Relaxed structures from a DFT study of ZnO (P63mc) with Ge on 2.08% of the Zn sites (8.8×10²⁰ cm⁻³); periodic array of neutral dopants, at the undoped r2SCAN lattice

They can include metastable forms, forms that only their symmetry keeps from distorting, and reference structures, such as a clean host or a free molecule. Many lattices were held, and may come from another functional.

A doped cell (1 Ge, 48 O and 47 Zn atoms), relaxed in r2SCAN on the undoped crystal's lattice:
96
Lattice="0 0 -10.4233 -9.7064 -5.604 0 -9.7064 5.604 0" pbc="T T T"
Zn -9.649 -3.712 -10.392
Zn -14.581 -1.032 -10.408
Ge -1.732 -1 -10.408
Zn -17.746 -0.896 -10.392
Zn -11.37 -0.938 -10.422
Zn -8.184 -0.903 -10.408
Zn -6.497 1.83 -10.422
O -6.454 -3.726 -8.469
O -4.84 -0.924 -8.467
O -1.515 -0.875 -8.474
O -12.926 1.874 -8.467
O -12.915 -3.739 -8.45
O -9.672 -3.71 -8.422
O -14.542 -0.956 -8.433
O -17.755 -0.917 -8.422
O -11.322 -0.93 -8.444
O -8.099 -0.908 -8.433
O -9.696 1.893 -8.45
O -6.466 1.868 -8.444
Zn -6.474 -1.86 -7.852
Zn -3.216 -1.857 -7.871
Zn -14.554 0.928 -7.852
Zn -8.054 -4.65 -7.794
Zn -11.289 -4.607 -7.78
Zn -16.154 -1.876 -7.791
Zn -12.926 -1.872 -7.798
Zn -9.702 -1.844 -7.791
Zn -11.311 0.941 -7.833
Zn -4.84 0.942 -7.833
Zn -8.085 0.95 -7.798
Zn -9.635 3.735 -7.78
O -6.479 -1.87 -5.877
O -3.222 -1.86 -5.9
O -14.565 0.928 -5.877
O -11.298 0.932 -5.859
O -4.842 0.958 -5.859
O -11.315 -4.663 -5.817
O -8.08 -4.665 -5.819
O -16.175 -1.866 -5.819
O -12.934 -1.871 -5.823
O -9.704 -1.867 -5.819
O -8.087 0.942 -5.823
O -9.695 3.74 -5.817
Zn -4.86 -0.926 -5.283
Zn -12.939 1.859 -5.283
Zn -12.94 -3.735 -5.186
Zn -9.692 -3.73 -5.186
Zn -6.45 -3.724 -5.212
Zn -17.782 -0.924 -5.186
Zn -14.553 -0.922 -5.207
Zn -11.32 -0.925 -5.202
Zn -8.075 -0.934 -5.207
Zn -1.62 -0.935 -5.223
Zn -9.705 1.869 -5.186
Zn -6.461 1.867 -5.202
O -4.9 -0.906 -3.328
O -12.941 1.813 -3.328
O -9.714 -3.752 -3.206
O -6.459 -3.729 -3.238
O -1.65 -0.953 -3.238
O -14.567 -0.942 -3.235
O -11.33 -0.942 -3.227
O -8.1 -0.937 -3.235
O -3.226 1.848 -3.203
O -9.719 1.886 -3.203
O -6.481 1.867 -3.227
O -8.106 4.672 -3.206
Zn -3.298 -1.904 -2.714
Zn -8.067 -4.657 -2.6
Zn -12.952 -1.871 -2.61
Zn -9.709 -1.87 -2.603
Zn -6.456 -1.859 -2.587
Zn -14.544 0.942 -2.587
Zn -11.346 0.932 -2.617
Zn -8.096 0.926 -2.61
Zn -4.866 0.916 -2.617
Zn -1.613 0.91 -2.601
Zn -6.474 3.735 -2.603
Zn -9.725 3.752 -2.601
O -3.816 -2.203 -0.912
O -8.079 -4.664 -0.627
O -12.946 -1.931 -0.629
O -9.768 -1.877 -0.628
O -6.624 -1.854 -0.623
O -14.624 0.794 -0.623
O -1.549 0.838 -0.558
O -11.347 0.932 -0.632
O -4.867 0.915 -0.632
O -8.146 0.962 -0.629
O -6.51 3.687 -0.628
O -9.755 3.844 -0.558
Zn -6.438 -3.717 -0.036
Zn -4.947 -0.964 -0.025
Zn -13.014 1.802 -0.025
Zn -3.242 1.82 0
Zn -9.751 1.887 0
